Simulation summary

Formula	Symmetry	System	Method	Remark	Result	expt.
NaBaAs	P4/nmm, No. 129	-	vdW-DF3-opt2	-	theoretical band gap 0.42 eV	-
ScY3Ag2	P4/mmm	on the lattice of LaY3Ag2	r2SCAN meta-GGA	-	phonon-limited resistivity at 300 K 60.0 μΩ cm	-
Zr3Se3S2Te	P1	-	rVV10	-	bulk modulus 33 GPa	-
magnesium aluminate spinel	-	-	r2SCAN meta-GGA	without LO-TO splitting	highest zone-center phonon 770 cm⁻¹	highest zone-centre phonon = 768 cm⁻¹ (cubic spinel, single crystal, confocal Raman)
ScHfTaO6	P42nm, No. 102	+4.5% [100] uniaxial strain	DFT (PBEsol)	-	static dielectric constant 35.1	-
Mg4Cu3AgSb4	P-43m, No. 215	-	PET-OMAD-S (machine-learned potential)	-	bulk modulus 67 GPa	-
Mg2Ga2Se5	P-3m1, No. 164	-	rev-vdW-DF2	-	lowest optical phonon at the zone centre (negative if imaginary) 30.74 cm⁻¹; mean lattice thermal conductivity at 300 K 4.628 W/(m K); lattice thermal conductivity across the c axis at 300 K 6.455 W/(m K); lattice thermal conductivity along the c axis at 300 K 0.974 W/(m K); mean lattice thermal conductivity at 300 K with a single isotope of each element 4.734 W/(m K)	-
Pt6Si3Ge	C2/m, No. 12	-	DFT (PBEsol)	-	longitudinal speed of sound in a polycrystal 4.525 km/s; transverse speed of sound in a polycrystal 2.083 km/s; elastic Debye temperature 282.3 K	-
niobium pentoxide (Nb2O5)	C2/m, No. 12	uniaxial strain ∥ [001]: +3%, transverse dimensions constant	r2SCAN meta-GGA	without LO-TO splitting	highest zone-center phonon 954 cm⁻¹	unstrained Nb2O5 (N, C2/m): highest zone-centre phonon = 995 cm⁻¹ (298 K)
RuCoAl	Cmcm, No. 63	(001)-plane biaxial strain: -0.8%	PBEsol+DMFT	-	largest lasting moment of a d shell in the paramagnet 1.079 μB; largest instantaneous moment of a d shell 1.698 μB; mass enhancement of the quasiparticles 2.460	-
PtAu3	Pmmm, No. 47	-	r²SCAN-L	-	volume 17.4 Å³ per atom	-
Lu2Sc4Bi3Te3	C2/m, No. 12	-	PET-OMAD-S (machine-learned potential)	-	volume 26.3 Å³ per atom	-
SrSnSeTe	Pmm2, No. 25	-	HSEsol	-	theoretical smallest direct gap 0.904 eV	-
Ca3Al2S6	R3, No. 146	-	r2SCAN meta-GGA	-	formation energy -1.77 eV per atom	-
In5GaAs3PSb2	P1, No. 1	-	r2SCAN meta-GGA	-	formation energy -0.31 eV per atom	-
Zr2Ti3MoC6	P4/mmm, No. 123	-	PET-MAD-S 1.6 (machine-learned potential)	-	volume 11.2 Å³ per atom	-